DFT results

[rev-vdW-DF2] LiTi2S3Cl3 (P-31m): volume = 19.8 Å³ per atom
[r2SCAN meta-GGA] Nb3In (Pm-3n): volume = 18.7 Å³ per atom [measured: volume 18.64 Å³/atom (diffraction)]